Calculated properties

Q: What does DFT-HSE06 give for the (110) face of Ba₃Sc₂Bi₄ (space group #12) (13.8 Å slab)?
A: The mean nearest-neighbour distance is 3.045 Å, the height difference between the highest and lowest nuclei in the film is 12.81 Å and the minimum atomic pair distance r_min is 2.729 Å.

Task: estimate the DFT-r2SCAN result for Ga₈Al₃ (space group #12).
Answer: minimum atomic pair distance r_min 2.809 Å

Q: What does PET-OMat-S (machine-learned potential) give for La₂BiS (space group #166)?
A: The volume per atom is 30.8 Å³ per atom.

Task: estimate the DFT-r2SCAN result for the (100) surface of RhAg2F8 (space group C2/m) (9.6 Å film).
Answer: largest local spin magnetic moment μ_spin 0.956 μ_B

Task: estimate the DFT-HSE06 result for a selenium atom occupying a cadmium lattice site in Sr2PbO4-type cadmium stannate (substituted fraction x = 1/8).
Answer: calculated largest gap near EF 1.458 eV and calculated energy gap between occupied and unoccupied states 0.629 eV

Q: What does SCAN+rVV10 give for the (110) face of WMoPt₄ (space group #123) (7.8 Å slab)?
A: The work function is 5.23 eV.

Task: estimate the DFT-HSE06 result for MnGeO3 (space group C2/c) (remark: not the ground state).
Answer: net spin moment 1.00 μB/atom

Task: estimate the PET-MAD-S 1.6 (machine-learned potential) result for a silicon atom occupying a gallium lattice site in MgIr₄Zn₂Ga (space group #123) (substituted fraction x = 1/4).
Answer: ΔE_sub -1.10 eV

Task: estimate the DFT-HSE06 result for Co₄Ni₃ (space group #176) (remark: doubtful: it includes the strain energy of another functional's geometry).
Answer: E_f -0.06 eV per atom

Q: What does DFT-HSE06 give for the (010) face of LaN₂ (space group #15) (8.2 Å slab) (remark: doubtful: it includes the strain energy of another functional's geometry)?
A: The surface energy σ is 0.83 J m-2.

Q: What does DFT-r2SCAN give for Pd₄NiPt (space group #1) (remark: doubtful: the cell and its end members may not have kept one structure)?
A: The enthalpy of mixing ΔH_mix from the C2/m end members Pd₂Ni and Pd₂Pt is 3.647 meV per atom.

Q: What does DFT (LDA) give for the (101̄1) face of Co₃Ni₂ (space group #166) (4.2 Å slab) (remark: doubtful: it includes the strain energy of another functional's geometry)?
A: The surface energy σ is 3.36 J m-2.

Task: estimate the PET-OMat-S (machine-learned potential) result for a phosphorus atom occupying a sulfur lattice site (site 1 of 7) in Mo₂V₂S₇Se (space group #1) (substituted fraction x = 1/14) (remark: doubtful: it includes the strain energy of another functional's geometry).
Answer: ΔE_sub 1.91 eV

Q: What does DFT-PBEsol give for CrMn2Ni (space group Fm-3m) (remark: doubtful; without LO-TO splitting)?
A: The highest optical phonon frequency at Γ is 259 cm⁻¹.

Q: What does DFT-PBEsol give for SnPb₂P₂Se₆ (space group #143) (remark: doubtful)?
A: The low-frequency dielectric constant is 37.0.

Q: What does DFT-r2SCAN give for Ga substituting for Hg in AgCuHgGeSe4 (space group I-4) (1 in 4)?
A: The a-axis length is 5.895 Å, the unit cell dimension c is 11.34 Å, the average of the 4 shortest interatomic distances from the doping site is 2.496 Å and the ΔV_atom/V_atom is -0.772 %.

Q: What does TASK give for a platinum atom occupying a cadmium lattice site in cadmium cyanamide (space group #166) (substituted fraction x = 1/16)?
A: The cell spin magnetic moment is 1.997 μ_B and the largest local spin magnetic moment μ_spin is 1.291 μ_B.

Q: What does PET-OMat-S (machine-learned potential) give for NiPd₂Cd₄ (space group #139) (remark: doubtful: the cell and its end members may not have kept one structure)?
A: The enthalpy of mixing ΔH_mix from the Immm end members Pd₃Cd₄ and Ni₃Cd₄ is 5.205 meV per atom.

Q: What does DFT-r2SCAN give for Nb₂IrRh (space group #123)?
A: The density of electronic states g(E) within roughly 0.4 eV on either side of the Fermi level is 0.796 states/eV per atom.

Task: estimate the DFT-HSE06 result for the (100) face of Au₃Cu (space group #139) (5.9 Å slab).
Answer: work function 4.81 eV

Q: What does r2SCAN+D3(BJ) give for a lithium atom occupying a magnesium lattice site (site 2 of 3) in Mg₅Zn₃O₈ (space group #10) (substituted fraction x = 1/10)?
A: The cell spin magnetic moment is 0.944 μ_B and the largest local spin magnetic moment μ_spin is 0.105 μ_B.

Q: What does PBEsol+DMFT give for NiCuSn₂ (space group #164)?
A: The largest long-lived d-shell local moment in the paramagnetic state is 0.057 μ_B and the max. d-shell μ_inst is 0.949 μ_B.

Task: estimate the DFT-r2SCAN result for B20 RuGe (space group P213).
Answer: E_f -0.27 eV per atom

Q: What does DFT-HSE06 give for the (010) face of gallium tantalate (space group #33) (9.3 Å slab)?
A: The calculated band gap is 4.89 eV.
In the lab, bulk GaTaO4 (P2/c) shows a band gap of 4.61 eV (powder, diffuse reflectance).